{"formula": "Sr₂SnO₄", "sg": "P4₂/ncm", "xc": "G0W0@r²SCAN (with r²SCAN's spin-orbit coupling added)", "theoretical minimum direct band gap (G0W0+SOC) [eV]": 5.32, "theoretical minimum direct gap minus fundamental gap from G0W0 with spin-orbit coupling [eV]": 0.00}
{"formula": "YCu₂O₄", "sg": "C2/c", "case": "neutral O vacancy (VO)", "xc": "r²SCAN", "change in net magnetic moment per vacancy [μ_B]": 0.00}
{"formula": "Th₄Si₃S", "sg": "I4/mmm", "xc": "r²SCAN+rVV10", "magnetization M [μ_B/atom]": 0.00}
{"formula": "CuHgInTe₃", "sg": "I4̄2d", "xc": "r²SCAN+rVV10", "formation energy from the elements [eV/atom]": -0.27}
{"formula": "gamma TiAl", "case": "(110) slab", "xc": "r²SCAN", "r2SCAN-calculated adsorption energy E_ads for CO [eV]": -2.255}
{"formula": "NaFe(SeO₃)₂", "sg": "Pna2₁", "xc": "r²SCAN+U", "largest atomic magnetic moment [μ_B]": 4.02, "saturation magnetisation μ_0M_s [T]": 0.00, "energetic preference for ferromagnetism over the lowest-lying alternative ordering [meV per magnetic atom]": -18}
{"formula": "ZrTa₂AlC₂", "sg": "P6₃/mmc", "xc": "r²SCAN", "formation energy from the elements [eV/atom]": -0.74}
{"formula": "SiSe2", "sg": "Fdd2", "xc": "r²SCAN+rVV10", "cell volume per atom [Å³ per atom]": 27.5, "experimental value": "SiSe2 (Ibam): volume 28.25 Å³/atom (diffraction)"}
{"formula": "Ti₄CN₃", "sg": "Pm3̄m", "xc": "DFT-LDA", "cell volume per atom [Å³ per atom]": 9.2}
{"formula": "BaNd2NiO5", "sg": "Immm", "xc": "r²SCAN", "cell volume per atom [Å³ per atom]": 14.8, "experimental value": "volume 14.70 Å³/atom (diffraction)"}
{"formula": "scheelite-type AgTcO₄", "xc": "r²SCAN", "density [g/cm^3]": 5.52, "E_hull (compound itself excluded from the hull) [meV/atom]": -155, "atomization energy per atom [eV/atom]": 4.63}
{"formula": "AlC₄N₂H₄Br₃", "sg": "C2/c", "xc": "HSE", "theoretical bandgap energy [eV]": 3.65}
{"formula": "rhombohedral LaFeO₃", "sg": "R3̄c", "case": "(101̄4) slab", "xc": "r²SCAN+U", "VBM depth below vacuum [eV]": 5.78}
{"formula": "Th₅RuSb₃", "sg": "P6₃/mcm", "xc": "r²SCAN+rVV10", "cell volume per atom [Å³ per atom]": 27.9}
{"formula": "Sm₂TlTe", "sg": "R3̄m", "xc": "r²SCAN+rVV10", "remark": "4f moments left out", "magnetization M [μ_B/atom]": 0.00}
{"formula": "SrAg₂GeTe₄", "sg": "I222", "case": "(010) slab", "xc": "r²SCAN", "remark": "on (010), next to Ag, Sr and Te", "Ea(H₂* dissociation, r2SCAN) [eV]": 1.51, "dissociative adsorption barrier of gas-phase H₂ (r2SCAN) [eV]": 1.45, "r2SCAN final-state (FS) energy of H₂ split into neighbouring adsorbates [eV]": 1.33, "transition-state (TS) energy for H₂ splitting at the r2SCAN level [eV]": 1.45}
{"formula": "TlHo5Te4", "sg": "I4/m", "xc": "r²SCAN+rVV10", "remark": "4f moments left out", "magnetization M [μ_B/atom]": 0.00}
{"formula": "Cu2SiSe3", "sg": "Cc", "xc": "r²SCANh", "theoretical direct band gap [eV]": 1.38, "theoretical Eg^SOC [eV]": 1.36, "density [g/cm^3]": 5.25, "E_hull (compound itself excluded from the hull) [meV/atom]": -1, "experimental value": "density 5.237 g/cm³ (β, monoclinic, X-ray density)"}
{"formula": "La₃Pd₅Si", "sg": "Imma", "case": "(101) slab", "xc": "r²SCAN", "electron work function [eV]": 2.69}
{"formula": "CaBi₄Te₇", "sg": "P3̄m1", "xc": "optB86b-vdW", "density [g/cm^3]": 7.13}
{"formula": "Cu₂BeSnTe₄", "sg": "I4̄", "case": "(100) slab", "xc": "HSE06, as a correction to r²SCAN+rVV10", "remark": "a learned potential puts a cut that couldn't be used 0.11 J/m² lower", "ionisation potential at the HSE06 level [eV]": 5.34, "electron affinity χ calculated with HSE06 [eV]": 4.58}
{"formula": "BaNi2Cu3", "sg": "Cmcm", "case": "(120) surface, no spin", "xc": "RPBE", "remark": "perhaps lowered by a distortion", "specific surface energy [J m-2]": 0.79}
{"formula": "FeZn", "sg": "P4/mmm", "xc": "r²SCAN", "magnetization M [μ_B/atom]": 1.26}
{"formula": "MgSn₂O₅", "sg": "Cmcm", "xc": "r²SCAN", "hole polaron level above the VBM [eV]": 2.09, "energy gain upon hole self-trapping [eV]": 0.787}
{"formula": "FeP₄", "sg": "C222₁", "xc": "r²SCAN", "shear modulus μ [GPa]": 131, "elastic modulus [GPa]": 303}
{"formula": "Ba3Nb2O7", "sg": "I4/mmm", "xc": "r²SCAN", "shear modulus μ [GPa]": 70, "elastic modulus [GPa]": 180}
{"formula": "stannite Cu2CdSiTe4", "sg": "I-42m", "xc": "a search for surface states (r²SCAN+rVV10)", "theoretical energy depth to which empty surface states extend into the bandgap [eV]": 0.00, "theoretical energy by which filled surface states extend into the bandgap [eV]": 0.00, "theoretical total extent of surface states into the band gap [eV]": 0.00}
{"formula": "PbMg₇Mo₁₆O₃₂", "sg": "I4̄2m", "xc": "r²SCAN+U", "formation energy from the elements [eV/atom]": -2.18}
{"formula": "Fe₃CrV₄O₁₆", "sg": "C2", "case": "double counting: following, kelvin: 600", "xc": "PBEsol+DMFT at 600 K, paramagnetic", "paramagnetic DMFT band gap [eV]": 2.0, "maximum persistent local moment μ_loc (one Cartesian component, paramagnetic DMFT) [μ_B]": 4.66, "max. local √⟨m_z²⟩ (DMFT) [μ_B]": 4.69}
{"formula": "TiAuAl", "sg": "P6₃/mmc", "xc": "r²SCAN", "largest atomic magnetic moment [μ_B]": 0.81, "saturation magnetisation μ_0M_s [T]": 0.00, "magnitude of the spin polarisation of the Fermi-level density of states [%]": 0.00, "energetic preference for ferromagnetism over the lowest-lying alternative ordering [meV per magnetic atom]": -13}
{"formula": "Mg₃NiRh₂", "sg": "Cmmm", "case": "(131) slab", "xc": "r²SCAN", "specific surface energy [J m-2]": 1.65}
{"formula": "IrCdIn", "sg": "Pmmm", "case": "neutral In vacancy, In-rich", "xc": "r²SCAN", "energy of formation [eV]": 2.19}